DFT results

Li3Al2 (#166), +3.6% biaxial strain in the (11-20) plane, other dimensions held
functional: GGA-PBE
density of electronic states g(E) within roughly 0.2 eV on either side of the Fermi level: 0.203 states/eV per atom
E_strained − E_unstrained: 11.85 meV per atom
average in-plane normal stress (+ tensile, − compressive): 3.159 GPa

indium monoantimonide (InSb) (#71)
functional: GGA-PBEsol
enthalpy of formation: -0.02 eV atom⁻¹
measured: InSb (ZnS type, F-43m): formation enthalpy -30.7 kJ/mol (298 K)

Gd5Ni6Ga11 (#65)
functional: PBE+U
unit cell dimension a: 13.50 Å
unit-cell parameter b: 13.75 Å
unit-cell edge length c: 4.133 Å

CoAgRu2 (P6/mmm)
functional: GGA-PBE
enthalpy of formation: 1.13 eV atom⁻¹

ordered Hf0.5Zr0.5O2 (#65)
functional: GGA-PBE
total (electronic + ionic) dielectric constant: 33.9
measured: Hf0.5Zr0.5O2 (ferroelectric orthorhombic, Pca21): static permittivity 40 (film, 10 nm, C-V measurement)

WNbSe3Te (#156), +1% biaxial strain in the (0001) plane
functional: rev-vdW-DF2
mean atomic volume: 22.7 Å3/atom

ScAlTa2O8 (#44)
functional: GGA-PBE
unit cell dimension a: 6.655 Å
unit-cell parameter b: 6.683 Å
unit-cell edge length c: 6.144 Å
density: 6.829 g/cc
avg. NN distance rNN: 1.967 Å

ZrTa3Si4 (Pmm2)
functional: GGA-PBEsol
density: 9.596 g/cc
avg. NN distance rNN: 2.642 Å
unit cell dimension a: 3.386 Å
unit-cell parameter b: 7.892 Å
unit-cell edge length c: 4.834 Å
average distance from the Ta site to its first coordination shell: 2.851 Å

zinc-blende ZnS (#216)
functional: GGA-PBEsol
enthalpy of formation: -0.82 eV atom⁻¹
measured: formation enthalpy -202.9 kJ/mol, or -1.051 eV/atom (sphalerite, 298 K)

ordered Mg0.75Zn0.25O (#65)
functional: GGA-PBEsol
total (electronic + ionic) dielectric constant: 12.7

WMoS3Se (Cm), +4.5% shear strain between [001] and [010]
functional: r²SCAN+D3(BJ)
E_strained − E_unstrained: 10.29 meV per atom
tangential stress: 3.930 GPa

ordered PdGe0.25Si0.75 (#6)
functional: PET-OMat-S (machine-learned potential)
B0: 137 GPa

CuInSn2O6 (Pmm2)
functional: GGA-PBEsol
mean atomic volume: 13.9 Å3/atom

alpha-trisilicon tetranitride, +1% biaxial strain in the (0001) plane
functional: GFN1-xTB (tight binding)
mean atomic volume: 11.6 Å3/atom
measured: unstrained Si3N4 (P31c): volume 10.49 Å³/atom (diffraction)

NiZrF6 (Fm-3m)
functional: HSE
magnetic moment per atom: 0.25 μ_B/atom

Ag2AlGaSe4 (#82)
functional: LDA
elastic stiffness coefficient c13: 57.80 GPa
elastic stiffness coefficient c33: 78.81 GPa
elastic stiffness coefficient c44: 25.95 GPa
polycrystalline Poisson's ratio ν (Hill average): 0.362
aggregate compressional wave velocity VP: 4.128 km s⁻¹
transverse elastic wave velocity in the polycrystal: 1.919 km s⁻¹

InAuB2C2 (#164), on the lattice of LiAuB2C2
functional: rev-vdW-DF2
density of electronic states g(E) within roughly 0.2 eV on either side of the Fermi level: 0.194 states/eV per atom

TiAsCl (P3m1), +1% biaxial strain in the (0001) plane
functional: optB88-vdW
remark: without LO-TO splitting
maximum zone-center phonon frequency (no LO-TO splitting): 311 cm^-1

Zn3CrAlO6 (#160)
functional: PBE+U
unit cell dimension a: 3.198 Å
unit-cell edge length c: 41.72 Å

boron nitride (BN) (#187), -1.6% biaxial strain in the (0001) plane
functional: rev-vdW-DF2
unit cell dimension a: 2.470 Å
unit-cell edge length c: 6.471 Å
density: 2.410 g/cc
avg. NN distance rNN: 1.426 Å
minimum first-shell distance around N: 1.426 Å
longest N–neighbour distance in the first coordination sphere: 1.426 Å
measured: unstrained BN (cubic (borazon), F-43m): density 3.45 g/cm³ (single crystal); unstrained BN (α, hexagonal, P-6m2): a = 2.504, c = 6.661 Å

Si2N2O (Cmc21), +2% uniaxial strain along [001], other dimensions held
functional: GGA-PBEsol
avg. NN distance rNN: 1.675 Å
minimum first-shell distance around N: 1.736 Å
longest N–neighbour distance in the first coordination sphere: 1.741 Å

ordered Si0.625Ge0.375 (#215), at 2 GPa
functional: r²SCAN
theoretical minimum direct band gap: 0.659 eV

V4InC3 (#194), +3% biaxial strain in the (0001) plane
functional: PET-OMAD-S (machine-learned potential)
E_strained − E_unstrained: 20.47 meV per atom
average in-plane normal stress (+ tensile, − compressive): 10.03 GPa

CsKMgSe2 (P-4m2), on the lattice of CsKMgTe2
functional: GGA-PBEsol
avg. NN distance rNN: 3.180 Å
⟨dNN⟩ (Se site, 2-fold coordination): 2.971 Å

ordered BiTe0.5Se0.5 (#156)
functional: r²SCAN0
remark: doubtful: the step to a band edge, which was taken from another method's bands, may not hold here
theoretical band-gap energy: 0.78 eV

AgInPCl (#187), at 4 GPa
functional: GGA-PBE
volume change: -8.027 %

HfNb2TiSi8 (#38)
functional: PW91
mean atomic volume: 15.4 Å3/atom

Li2AgSb (#63), +0.8% biaxial strain in the (001) plane
functional: PET-MAD-S 1.6 (machine-learned potential)
lowest Γ-point phonon frequency excluding acoustic modes (imaginary reported as negative): 42.98 cm^-1

FeIr3Ni3Ge (#99)
functional: GGA-PBEsol
remark: not the ground state
magnetic moment per atom: 0.42 μ_B/atom

LaAgGa3 (I-4m2)
functional: PET-MAD-S 1.6 (machine-learned potential)
mean atomic volume: 20.3 Å3/atom

Ge7C (#156), +1.6% biaxial strain in the (0001) plane, other dimensions held
functional: GFN1-xTB (tight binding)
density of electronic states g(E) within roughly 0.2 eV on either side of the Fermi level: 0.169 states/eV per atom
E_strained − E_unstrained: 7.191 meV per atom
average in-plane normal stress (+ tensile, − compressive): 3.155 GPa

Mg3Cd3SeTe5 (#156), +1.2% biaxial strain in the (10-10) plane
functional: GGA-PBEsol
harmonic average of the effective mass of holes over crystal directions: 0.283 mₑ
E_strained − E_unstrained: 1.529 meV per atom
average in-plane normal stress (+ tensile, − compressive): 0.678 GPa